First-principles data

- SrMg8Rh4 (I4/mmm): r²SCAN V/N 18.9 Å³ per atom
- CaSiO₃ (monocalcium silicate) (P2₁/c, #14): r²SCAN V/N 12.3 Å³ per atom [measured: CaSiO3 (P-1): volume 13.26 Å³/atom (diffraction)]